DFT results

MACE-MPA-0 (machine-learned potential) predicts that Hf2FeSi in Amm2 has an average volume per atom of 16.6 Å³/atom.
PBEsol predicts that FeNiCo16 in C2/m has an average volume per atom of 10.5 Å³/atom.
PBEsol gives Nb3Pb2 in P4/mbm, #127 an average volume per atom of 20.4 Å³/atom.
SevenNet-0 (machine-learned potential) predicts that GaAl2P3 in Cc, #9 (uniaxial [100] strain of +2%) has an average volume per atom of 21.0 Å³/atom.
HSE06 predicts that In4SeS in R-3m, #166 (at 2 GPa) has an average volume per atom of 25.2 Å³/atom.
BEEF-vdW predicts that Sr3Zn2Sn2 in Immm has an average volume per atom of 32.2 Å³/atom.
LDA predicts that NiAs-type VS in P6_3/mmc, #194 has an average volume per atom of 12.6 Å³/atom. Experimentally, it has a volume of 14.21 Å³/atom (diffraction).
BEEF-vdW predicts that La2CdZnBi2O2 in P-4m2, #115 has an average volume per atom of 24.1 Å³/atom.